phonons alone in PBEsol, at 300 K run on PbThTe (P4/nmm) finished: 300 K mean free path of conduction electrons = 19.8 nm
GGA-PBEsol run on KI5O13 (C2) finished: volume = 16.0 Å³ per atom
GGA-PBEsol run on RbNi3HgS2 (R-3m) finished: resistivity ρ at 300 K = 9.6 μΩ cm
r²SCAN run on La2RuH6 (Fm-3m) (remark: the magnetic order is undecided) finished: maximum atomic magnetic moment μ_max = 0.09 μB, magnetisation μ0M = 0.07 T, Fermi-level spin polarization magnitude = 17 %, energetic preference for ferromagnetism over the lowest-lying alternative ordering = 0.0 meV per magnetic atom
r²SCAN run on Li2CuAl (F-43m) finished: photon-energy span of the optically clear window above the lowest-lying plasmon mode = 0.00 eV, spectral bandwidth of optical hyperbolicity = 0.00 eV, CIELAB chroma = 27, L* = 95, a* value = -8, b* value = 26
r²SCAN run on LuAlF6 (P42/mcm) finished: enthalpy of formation = -4.05 eV per atom
GGA-PBEsol run on Li2Mo3Ir15 (Cmmm) finished: enthalpy of formation = -0.25 eV per atom
r²SCAN run on Pt4Sn3Sb2Se3 (R3) finished: enthalpy of formation = -0.60 eV per atom
r²SCAN+rVV10 run on Rb2PtC2 (P-3m1) finished: volume = 25.6 Å³ per atom; vs measured: volume = 26.08 Å³/atom (diffraction)
r²SCAN+D4 run on YCl3 (C2/m) finished: volume = 30.8 Å³ per atom; vs measured: volume = 31.05 Å³/atom (diffraction)
r²SCAN run on Sr2UN3Br (P63/mmc) finished: volume = 20.9 Å³ per atom
DD-r²SCANH with spin-orbit coupling run on HgCdGeTe4 (I-4) finished: computed bandgap energy = 0.91 eV